At the r²SCAN level, MgRh3O6 (magnesium rhodium oxide) in P2/m shows a max. atomic moment of 0.22 Bohr magnetons, a magnetization of 0.04 T and an absolute value of the spin polarization at EF of 79 %.

At the HSE06 level, MgHgSe2 (magnesium mercury selenide) in I-42d shows a computed bandgap energy of 1.66 eV.

According to r²SCAN, a (3 3 -1) slab of AgIn2AsS2 in Cc has a surface energy per unit area of 0.49 J m⁻².

At the r2SCAN, from the optical spectrum level, ScNb2C3 (scandium niobium carbide) in P-3m1 shows a plasma frequency ωp of the free electrons of 4.69 eV.

At the r²SCAN level, a (11-20) slab of Th-Co-Ga compound ThCo2Ga3 in P6/mmm shows a work function φ of 4.12 eV.

In the lab, Te5O4F22 (I41/a) shows a volume of 15.81 Å³/atom (diffraction). At the r²SCAN level, Te5O4F22 in I41/a shows a volume of 15.2 Å³/atom.

Measurements on HoN (Fm-3m) find a formation enthalpy of -356 kJ/mol (rock salt). According to r²SCAN, holmium(III) nitride in Fm-3m has an enthalpy of formation of -2.04 eV/atom.

Measurements on Li2CaGeO4 (I-42m) find a volume of 10.89 Å³/atom (diffraction). According to r²SCAN, lithium calcium germanate in I-42m has a volume of 10.8 Å³/atom.

At the r2SCAN+U level, Mg30ZnMnO32 (magnesium zinc manganese oxide) in P4/mmm shows a volume of 9.4 Å³/atom.

Experimentally, Ba2CaTeO6 (Fm-3m) has a density of 6.04 g/cm³ (perovskite-type, X-ray density). According to HSE06, double perovskite Ba2CaTeO6 has a computed minimum direct band gap of 5.35 eV, a bandgap calculated with spin–orbit coupling (SOC) of 5.35 eV, a crystallographic density Dx of 6.03 g/cc and a decomposition energy (negative if stable) of -76 meV/atom.

According to r2SCAN+DMFT at 600 K with a fixed double counting, the Fe-Ir compound FeIr8 in I4/mmm has a relative resistivity variation (assumed scattering rate 1/τ → 0.1/τ) of 76 %.

According to r2SCAN+rVV10, CoHf6N4 (cobalt hafnium nitride) in Cmcm has a compression modulus of 226 GPa.